## germanium(II) selenide (R-3m), ultrathin sheet, 4L
HSE06 results
computed direct band gap: 0.786 eV
hole eff. mass (directional harmonic avg.): 0.407 m_0
experimental value: GeSe (Pnma): smallest direct gap 1.52 eV (nanostructure, 4 layers, diffuse reflectance)

## F2O3Te2 (P-1), ultrathin sheet, 2L
TASK results
CBM depth below vacuum: 2.68 eV

## Na3MoCl6 (P-31c), Nb substituting for Mo, 1 in 4
r2SCAN+rVV10 results
cell spin magnetic moment: 11 Bohr magnetons
maximum local spin moment: 2.283 Bohr magnetons

## Ni5S8 (C2/m)
r2SCAN+rVV10 results
DOS near E_F (about ±0.4 eV): 0.578 states/eV per atom

## Au2SeCl2 (P-1)
PBEsol results
softest optical mode frequency at q = 0 (negative if unstable): 32.59 cm^-1

## BaLa5S8 (I-4), neutral missing lanthanum atom (site 1 of 2), 28-atom supercell, elemental reference states
PET-OMat-S (machine-learned potential) results
remark: doubtful: the cell, or its vacuum, may be too small for this result
formation enthalpy: 3.43 eV

## Y2ScGaN4 (C2/m), (010) surface, 8.1 Å film
r2SCAN results
CBM depth below vacuum: 2.37 eV

## SrZn2 (P63/mmc), substitutional magnesium on the zinc site (6-fold site), site fraction 1/24
MACE-MPA-0 (machine-learned potential) results
substitution energy E_sub: 0.31 eV